DFT results

(100) ordered Mg0.5Zn0.5O surface [P4/nmm], t_film = 4.5 Å by DFT (LDA) (remark: doubtful: it includes the strain energy of another functional's geometry) => surface energy γ 2.33 J/m²
(11-20) BaNiCu2 surface [R-3m], t_film = 4.2 Å by DFT-r2SCAN => electronic DOS in a window of about ±0.2 eV centered on the Fermi energy 0.677 states/eV per atom
TiNb, (110)-oriented film, about 14 Å thick, with zinc in place of the outermost niobium by DFT-r2SCAN => electronic DOS in a window of about ±0.2 eV centered on the Fermi energy 1.457 states/eV per atom
WMo2Se3Te3 [Cm], atomically thin sheet, 2L by rev-vdW-DF2 (remark: doubtful) => hole eff. mass (directional harmonic avg.) 0.634 m₀
SrAl4Ga2 [Pmm2] by MACE-MPA-0 (machine-learned potential) => volume 21.5 Å³ per atom
Cr4AgZnSe8 [I-4m2], I_Se center (next to 1 Ag and 3 Cr), 1 in every 16 substituted by PBEsol+DMFT => largest persistent d-electron local moment in the paramagnet 3.320 μB, maximum equal-time d-shell moment 3.529 μB
(10-11) Pd2AuSn4 surface [R-3m], t_film = 11.2 Å by r2SCAN+rVV10 => electronic DOS in a window of about ±0.2 eV centered on the Fermi energy 0.305 states/eV per atom
(101) Ag3Cu2 surface [P4/nmm], t_film = 8.4 Å by DFT-r2SCAN => work function φ 4.23 eV
CaAu2GaGe [P4/nmm], Au_Ge^0 center, 30-atom cell, μi = μi(pure element) by rMS-RPBEl (remark: doubtful: it includes the strain energy of another functional's geometry) => formation energy E_f 0.59 eV
FeCoN2 [P-4m2] by DFT-PBEsol => electronic DOS in a window of about ±0.4 eV centered on the Fermi energy 0.604 states/eV per atom, enthalpy of mixing ΔH_mix from the F-43m end members CoN and FeN -23.18 meV/atom
Cd5HgTe6 [C2] by Stillinger-Weber (force field) => bulk modulus B0 43 GPa
SnPt3S2Se6, atomically thin sheet by DFT (LDA) (remark: doubtful) => CBM depth below vacuum 4.90 eV
chalcopyrite ZnSiAs2 [I-42d], Ir substituting for Si, 1 in 8 by DFT-PBEsol (remark: doubtful: the moment doesn't fit the electron count, so bands are partly filled on this k-mesh) => net magnetic moment of the simulation cell (spin only) 0.774 μB, maximum spin magnetic moment on a single atom 0.214 μB
RhPtNi2 [P4mm], (110) surface, 7.5 Å film by DFT-PBEsol => surface energy γ 2.46 J/m²
Ca2RhIn3 [P63/mmc] by PET-OMat-S (machine-learned potential) => Hill shear modulus 28.72 GPa, Hill Young's modulus EH 73.29 GPa, C11 82.49 GPa, C12 39.28 GPa, C13 36.36 GPa, C33 103.7 GPa
L12 Pt3Ag [Pm-3m], Mg substituting for Pt, 1 in 24 by DFT-r2SCAN => unit-cell parameter a 3.970 Å, doped-site bond distance d_avg, averaged over the 12 nearest neighbours 2.794 Å, ΔV_atom/V_atom 0.167 %
Mg2AgInSe4 [Cm], (010) surface, 8.5 Å film by DFT-HSE06 => calculated direct band gap 2.234 eV
(010) ordered Cd0.8Hg0.2S0.6Se0.4 surface [R3m], t_film = 8.4 Å by HLE16 => ionization energy 7.41 eV
A-type yttrium oxide [P-3m1], Ba_Y center, 1 in every 18 substituted by DFT-PBEsol => calculated max. energy gap near EF 4.136 eV, calculated highest occupied to lowest unoccupied eigenvalue gap 0.000 eV [experiment: undoped Y2O3 (Ia-3): optical gap = 5.61 eV (polycrystal, Tauc analysis of the UV absorption edge)]
V3Ni [Pm-3n] by DFT-r2SCAN => unit-cell parameter a 4.641 Å [experiment: a = 4.71 Å (A15)]
Zr4NiSn [P4/mcc], Sb_Sn center, 1 in every 4 substituted by MACE-MPA-0 (machine-learned potential) => substitutional energy -0.40 eV
TiW [R3], Ta_W center (12-fold site), 1 in every 16 substituted by DFT-r2SCAN => electronic DOS in a window of about ±0.4 eV centered on the Fermi energy 0.960 states/eV per atom
ScAgTiS4 [Imma], Ga_Ti center, 1 in every 4 substituted by MACE-MPA-0 (machine-learned potential) => substitutional energy 2.79 eV
K8Na3Tl13 [R-3m], Ba_K center (12-fold site), 1 in every 8 substituted by PET-OMat-S (machine-learned potential) => substitutional energy -0.34 eV
enargite-type Cu3SbS4, Hf_Sb center, 1 in every 4 substituted by PET-MAD-S 1.6 (machine-learned potential) => substitutional energy -3.98 eV
palmierite-type Ba3Nb2O8, Au_Nb center, 1 in every 4 substituted by DFT-r2SCAN => unit-cell parameter a 6.028 Å, unit cell dimension c 21.56 Å, doped-site bond distance d_avg, averaged over the 4 nearest neighbours 1.970 Å, ΔV_atom/V_atom -0.182 %
Al4Hf2NbC6 [R-3m], W_Hf center, 1 in every 8 substituted by DFT-HSE06 => electronic DOS in a window of about ±0.4 eV centered on the Fermi energy 0.134 states/eV per atom
Se (selenium) [Pm-3m], (111)-oriented surface, t_film = 12.9 Å by vdW-DF3-opt1 => surface energy γ 0.55 J/m² [experiment: Se (P3121): mean surface energy = 0.291 J/m² (sessile drop)]
ordered Ga0.4Al0.6P0.2As0.8 [Imm2], Al_Ga^0 center (next to 4 As), supercell size: 30 atoms by DFT-HSE06 => calculated max. energy gap near EF 2.110 eV, calculated highest occupied to lowest unoccupied eigenvalue gap 2.110 eV
ordered TiMnCoSn0.5Ge0.5 [P-4m2] by DFT-PBEsol => volume 12.7 Å³ per atom
Ca2MnI6 [P-31m], atomically thin sheet, layer count 1 by SOGGA => ionization energy 5.95 eV
Ag3BiSe4 [C2/m], S_Se center (next to 4 Ag and 2 Bi), 1 in every 16 substituted by DFT-PBEsol => substitutional energy 0.07 eV